Within DFT (PBEsol), Hf1 Si8 Ta1 Ti1 V1 (Cm, #8) (uniaxially strained by +2% along [010]) is found to have a volume of 14 Å3/atom.
MoCo2 (Fd-3m) (+1.5% uniaxial strain along [001], other dimensions held) was studied in BLYP, where its net magnetization equals 0.5 μ_B/atom.
Within DFT (PBE), KAg3Li4S4 (P-43m) (remark: without LO-TO splitting) is found to have a highest Γ-point phonon frequency of 324 cm^-1.
Within DFT (PBEsol), TiNbSi<sub>2</sub> (No. 25) is found to have a cell length a of 3.525 Å, a lattice constant b of 3.772 Å, a lattice parameter c of 4.463 Å, a mass per unit volume of 5.512 g/cm3 and a mean nearest-neighbour distance of 2.586 Å.
Within DFT (PBEsol), SmSbTe (No. 129) is found to have a net magnetization of 1.8 μ_B/atom.
TiCrC<sub>2</sub> (No. 166) (-1.6% biaxial strain in the (11-20) plane) was studied in DFT (PBEsol), where its DOS within ~0.2 eV of E<sub>F</sub> equals 0.490 states/eV per atom, its average v<sub>F</sub> equals 2.886 10⁵ m/s, its energy difference ΔE with respect to the unstrained lattice equals 9.898 meV/atom and its mean in-plane stress σ<sub>∥</sub> (positive = tensile) equals -11.00 GPa.
HfSiO<sub>4</sub> (No. 65) (-1% biaxial strain in the (001) plane) was studied in DFT (PBE), where its volume equals 10 Å3/atom. Experiment gives unstrained HfSiO4 (I41/amd) a volume of 10.73 Å³/atom (diffraction).
PbZn<sub>2</sub>N<sub>2</sub> (No. 164) was studied in DFT (PBEsol), where its lowest optical phonon frequency at Γ (imaginary shown as negative) equals -42.36 cm^-1.
InNi<sub>3</sub> (No. 139) was studied in SevenNet-l3i5 (machine-learned potential), where its arithmetic mean of the Voigt and Reuss shear moduli equals 48.12 GPa, its Young's modulus (Voigt–Reuss–Hill average) equals 130.6 GPa, its elastic constant C<sub>11</sub> equals 202.6 GPa, its elastic constant C<sub>12</sub> equals 119.4 GPa, its elastic constant C<sub>13</sub> equals 138.8 GPa and its elastic constant C<sub>33</sub> equals 170.8 GPa.
Within DFT (PBEsol), InAl<sub>2</sub>P<sub>3</sub> (No. 156) (on the lattice of InAl2As3) is found to have an arithmetic mean of the Voigt and Reuss shear moduli of 38.24 GPa, a Young's modulus (Voigt–Reuss–Hill average) of 90.52 GPa, an elastic constant C<sub>11</sub> of 103.4 GPa, an elastic constant C<sub>12</sub> of 22.76 GPa and an elastic constant C<sub>13</sub> of 16.18 GPa.
B2 MgLi was studied in DFT (PBE), where its bulk modulus K equals 26 GPa.
Within r2SCAN meta-GGA, Y3Sc2BN6 (P3m1) is found to have a directionally averaged hole effective mass (harmonic mean) of 0.396 mₑ.